| Compound | Symmetry | System | Method | Remark | Result | measured |
|---|---|---|---|---|---|---|
| LuNi2Si2 | #139 | - | SOGGA | - | cell volume per atom 14 Å³ per atom | - |
| CuPd2Sn | #139 | -4.5% biaxial strain in the (010) plane | PBEsol | - | theoretical band gap 0.0 eV | - |
| InS2Sc | #166 | -1% biaxial strain in the (0001) plane | SCAN0 | - | theoretical lowest direct bandgap 3.249 eV | - |
| 4H-silicon carbide | - | +0.8% uniaxial strain along [11-20] | ωB97X | - | theoretical band gap 8.1 eV | unstrained SiC (4H, P63mc): band gap 3.26 eV (300 K) |
| Al2As3Ga2Sb | #38 | - | HSE06 | - | harmonic mean of the directional hole effective masses 0.187 m0 | - |
| RhAu | P4/mmm | - | RPA@PBEsol | doubtful: it includes the strain energy of another functional's geometry | mixing energy relative to Au and Rh in the Fm-3m structure 247.7 meV per atom | - |
| gallium phosphide (GaP) | #136 | - | PBEsol0+SOC | - | cell volume per atom 21 Å³ per atom | GaP (F-43m): volume 20.24 Å³/atom (diffraction) |
| potassium hexafluorophosphate (KPF6) | #148 | - | MS-B86bl | doubtful | cell volume per atom 16 Å³ per atom | KPF6 (Pa-3): volume 14.32 Å³/atom (diffraction) |
| CGe3Pb4 | #115 | +1.5% biaxial strain in the (001) plane | HSE06 | - | cell volume per atom 28 Å³ per atom | - |
| CrMo2W | #216 | - | MACE-MPA-0 (machine-learned potential) | without LO-TO splitting | highest optical phonon frequency at Γ 244 1/cm | - |
| CdMg2N2 | #12 | - | r2SCAN | - | lowest Γ-point phonon frequency excluding acoustic modes (imaginary reported as negative) 64.59 1/cm | - |
| Ba2O8Re2Sr | #166 | - | r2SCAN | not the ground state | E_f -2.3 eV per atom | - |
| AlGa2N2Sb | #8 | - | PET-OMAD-S (machine-learned potential) | - | lowest Γ-point phonon frequency excluding acoustic modes (imaginary reported as negative) 74.36 1/cm | - |
| SrIrRhB2 | I-4m2 | - | MACE-MPA-0 (machine-learned potential) | - | GH 47.52 GPa; Young's modulus E in the Hill approximation 122.4 GPa; elastic stiffness constant C11 236.1 GPa; elastic stiffness constant C12 60.96 GPa; elastic stiffness constant C13 42.61 GPa; elastic stiffness constant C33 135.3 GPa | - |
| CaKRbSb2Sr | #25 | - | r2SCAN | - | cell volume per atom 43 Å³ per atom | - |
| open-framework silicon (Si24) | #63 | -1.6% uniaxial strain along [010] | DD-r²SCANH | - | theoretical band gap 1.0 eV | unstrained Si (Si24, orthorhombic, Cmcm): band gap 1.3 eV (direct, approximate value) |